[DFT (PBEsol)] Tl3SbS3 in R3m, +2.25% uniaxial strain along [11-20]: cell length c = 7.300 Å, crystallographic density D_x = 7.309 g/cm3, nearest-neighbor distance averaged over all atoms = 2.685 Å, shortest Sb–X distance (X in the first shell) = 2.454 Å, maximum first-shell Sb–neighbour separation r_max = 2.458 Å, mean strain normal to the load axis = -0.646 % [measured: unstrained Tl3SbS3 (R3m): a = 9.519, c = 7.364 Å (diffraction)]